Crystal, Symmetry, Case, Theory, Remark, Result, experimental value
ordered Cd0.375Hg0.625O, P1, -, r2SCAN+D3(BJ), -, ΔH_f -0.73 eV per atom, -
SnIrS4, P2/m, "two-dimensional (2D) nanosheet, 1-layer", LDA, doubtful: it includes the strain energy of another functional's geometry, ΔH_f -0.41 eV per atom, -
Y4SiAs2Se, I-4m2, "(100) facet, 14.3 Å thick", LDA, -, calculated energy gap 0.00 eV, -
lutetium oxychloride (LuOCl), C2/m, -, HSE06+D3(BJ), -, calculated energy gap 6.06 eV, -
Cu3Ni4, I4/mmm, -, HSE06, doubtful: it includes the strain energy of another functional's geometry, ΔH_f 0.05 eV per atom, -
ordered Sc0.5Al0.5N, -, "thin (001)-oriented layer, t_film ≈ 8 Å, surface ∥ parent {100}_cubic", HSE06, -, calculated energy gap 1.91 eV, -
InYI6, C2, "two-dimensional (2D) nanosheet, 3 ML", HSE06+D3, -, valence band maximum below the vacuum level 7.10 eV, -
Al6P2AsSb3, P3m1, "neutral P vacancy (site 2 of 2), 48-atom cell, from the pure elements", MACE-MPA-0 (machine-learned potential), -, defect formation energy 2.91 eV, -
barium bismuthate (BaBiO3), P-1, "point defect Pb_{Bi} (site 2 of 2), substituted fraction x = 1/6", HSE06, doubtful: the cell isn't fully relaxed, substitutional energy 0.83 eV, -
GaFrP, Immm, -, PBEsol, -, atomic volume 32.7 Å^3/atom, -
ZnCd4Mg2Se7, R3m, "point defect Va_{Cd}⁰ (site 3 of 4), supercell of 42 atoms", r²SCAN, -, mean outward relaxation of the nearest neighbours around the defect -0.173 Å; displacement d_max of the most displaced host atom 0.234 Å, -
Sn2CdPbSe4, P-1, "point defect Cu_{i}⁰, supercell of 32 atoms", r²SCAN, -, calculated largest gap near E_F 0.577 eV; calculated gap between the highest occupied and lowest unoccupied levels 0.000 eV, -
Y2Se3, R-3c, "(10-11) surface, 5.9 Å film", r²SCAN, -, surface energy γ 0.62 J/m^2, -
GaRhZr, P-62m, "(10-10) facet, 6.2 Å thick", r2SCAN+SOC, doubtful: it includes the strain energy of another functional's geometry, surface energy γ 2.14 J/m^2, -
hexagonal perovskite Ta4Ba5O15, -, -, DD-r2SCANH, -, calculated largest gap near E_F 5.409 eV; calculated gap between the highest occupied and lowest unoccupied levels 5.409 eV, "band gap 3.98 eV (powder, UV-vis diffuse reflectance)"
Cu2Pt, P-3m1, "(11-20) facet, 8.0 Å thick", PBEsol, -, calculated energy gap 0.00 eV, -
Zr5Mo, P4/mmm, "(110) surface, 7.0 Å film", HSE06, doubtful: it includes the strain energy of another functional's geometry, surface energy γ 1.62 J/m^2, -
LiLuF4, I41/a, -, PET-MAD-S 1.6+D3(BJ) (machine-learned potential), -, ΔH_f -4.06 eV per atom, -
Rb2PdI6, Fm-3m, "(111) surface, 12.8 Å film", HSEsol, -, calculated energy gap 0.79 eV, -
nickel monosilicide (NiSi), Pmmn, "point defect Mg_{Ni}, substituted fraction x = 1/16", r²SCAN, -, a-axis length 2.967 Å; unit-cell edge length b 3.315 Å; lattice parameter c 4.720 Å; average distance from the dopant site to its 10 nearest neighbors 2.573 Å; relative change in volume per atom 2.642 %, -
silver arsenate (Ag3AsO4), P-43n, "point defect Co_{As}, substituted fraction x = 1/4", PBEsol, -, DOS within ~0.4 eV of E_F 0.399 states/eV per atom; spin polarization near the Fermi level 19.23 %; total spin moment per cell 4.11 μ_B; maximum atom-resolved spin moment 2.352 μ_B, -
tantalum tetratelluride (TaTe4), C2/c, "point defect Al_{Ta}, substituted fraction x = 1/6", HSE06, -, calculated gap between the highest occupied and lowest unoccupied levels 0.000 eV, -
brownmillerite Sr2In2O5, Ima2, -, DSH, -, calculated largest gap near E_F 3.550 eV; calculated gap between the highest occupied and lowest unoccupied levels 3.550 eV, -
WSSe, Pmma, -, r2SCAN+D3(BJ), doubtful, electron effective mass 0.49 mₑ, -